{"formula": "Lu2O4", "sg": "C2/m", "xc": "r2SCAN meta-GGA", "bulk modulus B [GPa]": 174}
{"formula": "SrAs2O6", "sg": "P-31m", "case": "ion: Mn2+, site: Sr", "xc": "a hybrid's calculation of manganese's light (HSE06 ΔSCF on r2SCAN+U's structure, scaled to measurement)", "luminescence energy of divalent manganese [eV]": 2.55}